GeSiO₄ (space group P2₁), +1% biaxial strain in the (001) plane by LDA => d_max from O to its first coordination shell 1.744 Å, strain along the (001) plane normal -0.112 %
K₄PbI₆ (space group Pbam), +1% uniaxial strain along [001] by HSE06@PBE => calculated E_g 3.82 eV
Al4SiO8 (space group C2/m), at 1.5 GPa by r²SCAN => calculated E_g 5.60 eV; vs measured: Al4SiO8 (mullite, Pbam) at ambient pressure: band gap = 7.7 eV (single crystal, electron energy loss)
TiCo (space group Pm3̄m) by r²SCAN => mean atomic volume 13.3 Å3/atom
NbSi4C5 (space group P3m1) by r²SCAN => mean atomic volume 11.1 Å3/atom
HgZnSe₂ (space group R3m) by LDA => calculated E_g 0.00 eV
Si₃GeSn₂ (space group Imm2), +1% biaxial strain in the (001) plane by r²SCAN => d_max from Sn to its first coordination shell 2.754 Å, strain along the (001) plane normal -0.781 %
PtS₂ (space group P3̄m1), -1.5% uniaxial strain along [11-20] by PBE+D3(BJ) => mean lateral strain ε_lat 0.749 %
BN (space group P6̄m2) by HSE06@PBE => calculated E_g 5.64 eV; vs measured: optical gap = 6.04 eV (deep-UV cryogenic micro-photoluminescence of the exciton)
rutile GeO₂ by LDA => mean atomic volume 9.2 Å3/atom; vs measured: volume = 9.22 Å³/atom (diffraction)
A-site-ordered BaPrMn₂O₆ by PBE+U => unit-cell edge length a 3.943 Å, cell length c 7.885 Å; vs measured: a = 3.903, c = 7.755 Å (295 K, powder neutron diffraction)
GeSi₅C₆ (space group P3m1), at 6 GPa by HSE06@PBE => calculated E_g 2.66 eV